Within hybrid DFT (HSE06), Y₂C electride (+4.5% shear, axes [112̄0] and [11̄00]) is found to have a computed energy band gap of 0.00 eV. In experiments on unstrained Y2C (R-3m), the band gap is 0 eV (metallic, no gap).
Within PET-OMAD-S (machine-learned potential), TiPtSi [F4̄3m] is found to have a Voigt–Reuss–Hill shear modulus of 68.29 GPa, a VRH Young's modulus of 181.8 GPa, a stiffness matrix element C11 of 243.0 GPa, a stiffness matrix element C12 of 147.4 GPa, a stiffness matrix element C44 of 86.74 GPa and a frequency of the highest optical mode at Γ in the computed cell of 373.7 cm⁻¹.
Within hybrid DFT (HSE06), CsKPH [P3m1] is found to have a lowest zone-center optical phonon frequency (negative if imaginary) of 65.27 cm⁻¹.
epsilon-Cu₃Sn [Pmmn] ((001) in-plane biaxial strain of +0.8%) was studied in DFT (PBEsol), where its volume per atom equals 13.9 Å3/atom. As measured, unstrained Cu3Sn (Pmmn) has a volume of 14.05 Å³/atom (diffraction).
Within hybrid DFT (HSE06), Cs₂LiInCl₆ [P3̄m1] (remark: without LO-TO splitting) is found to have a top zone-centre optical mode of 325 cm⁻¹. In the lab, Cs2LiInCl6 (R-3m) shows a highest zone-centre phonon of 321 cm⁻¹ (powder, Raman).
Li₂AgAuTiS₄ [I222] was studied in DFT (PBEsol), where its volume per atom equals 20.1 Å3/atom.
In₄NAs₂P [R3m] was studied in DFT (PBEsol), where its bulk modulus K equals 66 GPa.
Al₆P₂AsSb₃ [P3m1] ((112̄0) in-plane biaxial strain of -1.5%) was studied in vdW-DF3-opt2 (remark: doubtful: the gap is so narrow that the bands may be crossed or inverted), where its computed energy band gap equals 0.11 eV.
MgTiF₆ [C2/m] was studied in rev-vdW-DF2, where its computed energy band gap equals 4.58 eV.
Within hybrid DFT (HSE06), Hf₂SnVO₈ [Cmm2] is found to have a volume per atom of 11.7 Å3/atom.
CsK2ScP2O8 [P-3m1] (-2.4% uniaxial strain along [11-20]) was studied in HSEsol, where its computed energy band gap equals 6.40 eV.
Within hybrid DFT (HSE06), InNiSb [F-43m] is found to have a DOS within ~0.4 eV of EF of 0.331 states/eV per atom.
Within DFT (r2SCAN), RbAgSe [P4/nmm] is found to have a volume per atom of 28.3 Å3/atom.
SnPbSi [P3m1] was studied in DFT (PBEsol) (remark: without LO-TO splitting), where its top zone-centre optical mode equals 416 cm⁻¹.
Within PET-OMat-S (machine-learned potential), ScTiAl4 [F-43m] (remark: without LO-TO splitting) is found to have a top zone-centre optical mode of 506 cm⁻¹.
Within DFT (r2SCAN), ordered Ba₀.₅Ca₀.₅MoN [P4̄m2] (remark: doubtful) is found to have a c-axis resistivity due to electron-phonon scattering at 300 K of 63.40 μΩ cm.